Simulation summary

When VAg3Sc3Te8 (R-3m, No. 166) (at p = 6 GPa) is calculated with r2SCAN, the DOS within ~0.4 eV of EF is 0.325 states/eV per atom, the spin polarization near the Fermi level is 45.79 % and the maximum local spin moment is 1.949 Bohr magnetons. When CuNiCo (P3m1, No. 156) is calculated with RPA@PBEsol (remark: doubtful: it includes the strain energy of another functional's geometry), the formation enthalpy is 0.03 eV per atom. We ran PBEsol on CrTi2 (I4/mmm, No. 139) and found that its lowest Γ-point phonon frequency excluding acoustic modes (imaginary reported as negative) is 153.6 cm-1. We ran PBEsol on SnAlCo2 (Cmcm, No. 63) and found that its net spin moment is 0.30 μ_B/atom. Measurements on BaTi2O5 (C2) find a band gap of 3.4 eV (single crystal, optical absorption edge). When BaTi2O5 (Pnma) is calculated with HSE06, the calculated energy band gap is 4.47 eV. We ran r2SCAN+D4+SOC on Cu5Hg (P4/mmm, No. 123) and found that its formation enthalpy is 0.08 eV per atom. We ran r2SCAN on Co6Ta7 (R-3m, No. 166) (uniaxial strain ∥ [0001]: +2%) and found that its cell parameter a is 4.908 Å, its length of lattice vector c is 26.56 Å, its ρ is 14.57 g/cm³, its mean NN distance is 2.554 Å, its smallest first-neighbour distance of cobalt is 2.399 Å and its first-shell Co bond distance (max.) is 3.004 Å. When TiVO4 (Pmn21) is calculated with PBEsol, the net spin moment is 0.17 μ_B/atom.